DFT results

[DFT (r2SCAN)] L10 TaIr (remark: without LO-TO splitting): highest zone-center phonon frequency = 177 cm⁻¹
[PBE0] ordered In0.25Ga0.75P0.75Sb0.25 [Pm]: computed band gap = 1.25 eV
[OFR2] Cr5Ta [P6/mmm]: volume = 12.8 Å³ per atom
[AM05] Tl2PbI3Cl [Cm]: formation energy = -0.77 eV per atom
[DFT (PBEsol)] HfPdZn4 [P4/mmm]: lowest optical phonon at the zone centre (negative if imaginary) = 77.77 cm⁻¹
[hybrid DFT (HSE06)] TiSe2 [R-3m]: computed band gap = 0.00 eV [expt.: TiSe2 (1T, normal state (1x1x1), P-3m1): band gap 0.08 eV (300 K, ARPES)]
[PBEsol+DMFT] β-MoB [Cmcm], +1% biaxial strain in the (010) plane: largest lasting moment of a d shell in the paramagnet = 0.096 μB, largest instantaneous moment of a d shell = 1.720 μB, mass enhancement of the quasiparticles = 1.088
[DFT (PBEsol)] La2CdSi [Pmmm]: density of states within about 0.2 eV of the Fermi level = 0.762 states/eV per atom, shear modulus (Hill average) = 24.60 GPa, Young's modulus (Hill average) = 64.51 GPa, Drude plasma energy (mean over directions) = 3.366 eV, resistivity times mean free path, ρλ (mean over directions) = 18.17 10⁻¹⁶ Ω m², Poisson's ratio (Hill average) = 0.311